DFT results

Crystal & Space group & System & experiment & Functional & Remark & V/N [Å3/atom] \\
\hline
Mn6Ga2Al & No. 12 & - & - & r²SCAN & - & 14.7 \\
Pt6InSb & P4/mmm & - & - & GGA-PBEsol & - & 16.1 \\
LiCN & No. 9 & at 0.5 GPa & LiCN (Pnma) at ambient pressure: volume 17.69 Å³/atom (diffraction) & SOGGA & - & 13.7 \\
CCl2F2 & No. 43 & at 1 GPa & - & SevenNet-l3i5+D3(BJ) (machine-learned potential) & doubtful: it relaxed to a cell whose proportions differ from the given one's by over 8% & 18.3 \\
Fe7Co2 & No. 164 & +1% biaxial strain in the (0001) plane & - & optPBE-vdW & - & 11.8 \\
Ti4Pt5Pd & P4/mmm & - & - & GGA-PBEsol & - & 14.9 \\
Li2Ga2SiS6 & No. 9 & - & - & r²SCAN+SOC & - & 20.8 \\
Ca2MgAg4Zn3 & P-4m2 & - & - & GGA-PBEsol & - & 20.2 \\
ScAl3N4 & No. 215 & - & - & LDA & - & 11.1 \\
Mn3Pd5 & No. 123 & spins ferromagnetic & - & r²SCAN & - & 15.1 \\
Pt5ZnP & P4/mmm & at 10 GPa & - & PET-OMAD-S (machine-learned potential) & - & 14.2 \\
Ni4PdAl3 & No. 123 & - & - & r²SCAN & - & 12.0 \\
VB2 & No. 166 & - & VB2 (P6/mmm): volume 7.82 Å³/atom (diffraction) & rMS-RPBEl & - & 8.4 \\
B2 TaMo & - & - & - & HSE & - & 16.5 \\
V2GaS4 & No. 227 & - & - & r²SCAN & not the ground state & 18.4 \\
Sc2IrCo & P4/mmm & P4/mmm order with 67% unlike pairs & - & GGA-PBEsol & - & 15.5 \\
Sr2Zr3O8 & No. 12 & at 8 GPa & - & r²SCAN & - & 14.5 \\
Ag2O & No. 166 & - & Ag2O (Pn-3m): volume 17.98 Å³/atom (diffraction) & r²SCAN & - & 14.3 \\
C28H14S2 & P-1 & - & volume 10.58 Å³/atom (297 K, diffraction) & rVV10 & doubtful: the cell isn't fully relaxed & 10.2 \\
Nb3ZrBi2P2 & No. 156 & - & - & r²SCAN & - & 20.2 \\
CF4 & No. 43 & - & CF4 (C2/c): volume 13.32 Å³/atom (diffraction) & PET-MAD-S 1.6+D3(BJ) (machine-learned potential) & - & 12.4 \\
Pd4GeSi & P4/mmm & - & - & SCAN & - & 15.6 \\
AuTaF6 & P42/mcm & - & - & HSE & - & 16.0 \\
ScRh & No. 123 & - & ScRh (Pm-3m): volume 16.45 Å³/atom (diffraction) & BLYP & - & 17.5 \\
MgYCu2 & No. 194 & at 5 GPa & - & SevenNet-0 (machine-learned potential) & - & 17.8 \\
CaCuCl4 & No. 140 & - & - & GGA-PBEsol & - & 22.0 \\
W2VSe4Te2 & No. 156 & - & - & rVV10 & - & 23.4 \\
Cr & Im-3m & - & volume 11.99 Å³/atom (diffraction) & PET-MAD-S 1.6 (machine-learned potential) & - & 11.4 \\
stannite Cu2CdSnSe4 & I-42m & - & volume 24.26 Å³/atom (diffraction) & BEEF-vdW & - & 26.1 \\
MgTiO3 perovskite & No. 62 & - & MgTiO3 (R-3): volume 10.26 Å³/atom (diffraction) & MACE-MPA-0+D3(BJ) (machine-learned potential) & - & 9.9 \\
Pb3Be3S2Se4 & Cm & +0.75% uniaxial strain along [010] & - & r²SCAN & - & 25.3 \\
SiO2 & No. 19 & +1% biaxial strain in the (001) plane & unstrained SiO2 (P212121): volume 15.57 Å³/atom (diffraction) & MACE-MPA-0 (machine-learned potential) & - & 15.8 \\